DFT results

1. Mo₃Nb₂Ta (space group #35): vdW-DF3-opt1 electronic DOS in a window of about ±0.2 eV centered on the Fermi energy 0.706 states/eV per atom
2. MnP-type tungsten phosphide: DFT-HSE06 electronic DOS in a window of about ±0.2 eV centered on the Fermi energy 0.279 states/eV per atom
3. CuHfPd₃Zn (space group #160): HSE03+SOC electronic DOS in a window of about ±0.2 eV centered on the Fermi energy 0.405 states/eV per atom
4. L12 GeMn₃, under biaxial strain of +2% in the (001) plane: DFT-r2SCAN electronic DOS in a window of about ±0.2 eV centered on the Fermi energy 0.683 states/eV per atom, average v_F 2.975 10⁵ m/s, spin polarization ratio near the Fermi energy -33.54 %, largest atomic spin magnetic moment 3.295 Bohr magnetons, E_strained − E_unstrained 6.762 meV per atom, average of the two in-plane principal stresses (tension taken as positive) 3.760 GPa; vs measured: unstrained GeMn3 (Pm-3m): ordered moment = 0.87 μB (powder, for Mn, saturation magnetisation per Mn)
5. Cu₂Zn₃ (space group #166): DFT-PBEsol electronic DOS in a window of about ±0.2 eV centered on the Fermi energy 0.206 states/eV per atom
6. Sc₂Sn (space group #194), fixed Ti₂Sn cell: r²SCAN+SOC electronic DOS in a window of about ±0.2 eV centered on the Fermi energy 1.189 states/eV per atom
7. NbRh₆V (space group #123): DFT-r2SCAN electronic DOS in a window of about ±0.2 eV centered on the Fermi energy 0.509 states/eV per atom
8. BaAuSn (space group P63/mmc), -0.75% biaxial strain in the (11-20) plane: DFT-PBEsol electronic DOS in a window of about ±0.2 eV centered on the Fermi energy 1.100 states/eV per atom, E_strained − E_unstrained 0.685 meV per atom, average of the two in-plane principal stresses (tension taken as positive) -0.461 GPa
9. NbPt₂S₂Se₄ (space group #156): vdW-DF-cx electronic DOS in a window of about ±0.2 eV centered on the Fermi energy 0.382 states/eV per atom
10. CaCd2La (space group Fm-3m): MN12-L electronic DOS in a window of about ±0.2 eV centered on the Fermi energy 0.714 states/eV per atom, average v_F 4.676 10⁵ m/s
11. HfZr2Se3Te3 (space group Cm): DFT-PBEsol electronic DOS in a window of about ±0.2 eV centered on the Fermi energy 0.219 states/eV per atom
12. Ba2Zn4Bi3P (space group C222), +1.5% biaxial strain in the (001) plane: SOGGA (remark: doubtful) electronic DOS in a window of about ±0.2 eV centered on the Fermi energy 0.235 states/eV per atom, E_strained − E_unstrained 3.651 meV per atom
13. HgSn (space group #221): GW (G0W0@PBEsol) electronic DOS in a window of about ±0.2 eV centered on the Fermi energy 0.424 states/eV per atom, average v_F 13.07 10⁵ m/s
14. L12 Fe₃Ga, under biaxial strain of +2% in the (001) plane: r²SCAN+SOC electronic DOS in a window of about ±0.2 eV centered on the Fermi energy 0.420 states/eV per atom, largest atomic spin magnetic moment 2.576 Bohr magnetons, largest orbital moment magnitude on any atom 0.054 Bohr magnetons; vs measured: unstrained Fe3Ga (Fm-3m): ordered moment = 1.5 μB (for Fe, 298 K, site A)
15. PdAu2In (space group F-43m): optB86b-vdW electronic DOS in a window of about ±0.2 eV centered on the Fermi energy 0.331 states/eV per atom, average v_F 11.44 10⁵ m/s, energy difference ΔE with respect to the P4/mmm phase 29.45 meV per atom
16. Y2RhSi2 (space group P4/mbm): r²SCAN-L electronic DOS in a window of about ±0.2 eV centered on the Fermi energy 0.506 states/eV per atom
17. MgO₆SrWY (space group #8), fixed CaMgYWO₆ cell: TM electronic DOS in a window of about ±0.2 eV centered on the Fermi energy 0.538 states/eV per atom
18. Pd₃Si₂ (space group #166), under biaxial strain of -2.4% in the (0001) plane: BLYP electronic DOS in a window of about ±0.2 eV centered on the Fermi energy 0.424 states/eV per atom
19. TaNb2TiC4 (space group P3m1): BEEF-vdW (remark: doubtful) electronic DOS in a window of about ±0.2 eV centered on the Fermi energy 0.486 states/eV per atom
20. HfZn₃ (space group #123): r²SCAN+SOC electronic DOS in a window of about ±0.2 eV centered on the Fermi energy 0.401 states/eV per atom
21. CMo₂N₃Ta₂ (space group #6): rMS-RPBEl electronic DOS in a window of about ±0.2 eV centered on the Fermi energy 0.257 states/eV per atom
22. CHfN₃Nb₃ (space group #107): DFT-r2SCAN electronic DOS in a window of about ±0.2 eV centered on the Fermi energy 0.459 states/eV per atom
23. ZrAuAg2 (space group Pmm2): WC electronic DOS in a window of about ±0.2 eV centered on the Fermi energy 0.622 states/eV per atom, average v_F 4.501 10⁵ m/s
24. GeSi₃ (space group #148), +1% [0001] uniaxial strain: SG4 electronic DOS in a window of about ±0.2 eV centered on the Fermi energy 0.146 states/eV per atom, E_strained − E_unstrained 0.792 meV per atom, axial stress under uniaxial loading (tensile positive) 1.465 GPa
25. MoNiAl2 (space group P4mm): DFT (LDA) electronic DOS in a window of about ±0.2 eV centered on the Fermi energy 0.504 states/eV per atom, average v_F 4.276 10⁵ m/s
26. Cu₂P₂Zr (space group #164): vdW-DF3-opt2 electronic DOS in a window of about ±0.2 eV centered on the Fermi energy 0.147 states/eV per atom
27. Mg3Ru2Ag (space group P4/mmm): DFT-PBEsol electronic DOS in a window of about ±0.2 eV centered on the Fermi energy 0.853 states/eV per atom, spin polarization ratio near the Fermi energy -13.92 %, G_VRH 40.87 GPa, modulus of elasticity (Hill average) 106.7 GPa, c11 105.9 GPa, c12 82.30 GPa
28. Fe2RuAl3 (space group P4/mmm): DFT-PBEsol electronic DOS in a window of about ±0.2 eV centered on the Fermi energy 0.936 states/eV per atom, spin polarization ratio near the Fermi energy -50.18 %, G_VRH 110.0 GPa, modulus of elasticity (Hill average) 276.9 GPa, c11 287.3 GPa, c12 119.3 GPa
29. AgCu (space group #194), fixed SnCu cell: BEEF-vdW electronic DOS in a window of about ±0.2 eV centered on the Fermi energy 0.303 states/eV per atom, average v_F 8.665 10⁵ m/s
30. Mo2IrRh (space group P4/mmm), +2.4% biaxial strain in the (001) plane: DFT-PBEsol electronic DOS in a window of about ±0.2 eV centered on the Fermi energy 0.526 states/eV per atom, average v_F 6.744 10⁵ m/s, E_strained − E_unstrained 26.83 meV per atom, average of the two in-plane principal stresses (tension taken as positive) 12.40 GPa
31. D022 Ni₃V, +2.25% shear deformation between [100] and [001]: optB88-vdW electronic DOS in a window of about ±0.2 eV centered on the Fermi energy 0.684 states/eV per atom, average v_F 2.692 10⁵ m/s, E_strained − E_unstrained 2.043 meV per atom, shear stress 2.784 GPa
32. IrSb₂ (space group #225): HISS+SOC electronic DOS in a window of about ±0.2 eV centered on the Fermi energy 0.380 states/eV per atom, average v_F 7.907 10⁵ m/s